DFT results

| Compound | Symmetry | System | Theory | Result | expt. |
|---|---|---|---|---|---|
| tetragonal Pb2 Pd1 | I4/mcm, No. 140 | - | DFT-PBE | volume per atom 24 Å^3/atom | volume = 22.95 Å³/atom (diffraction) |
| Ca2CuO2Cl2 | I4/mmm | (100) surface, 7.7 Å film | DFT-r2SCAN | work function Φ 5.0 eV | - |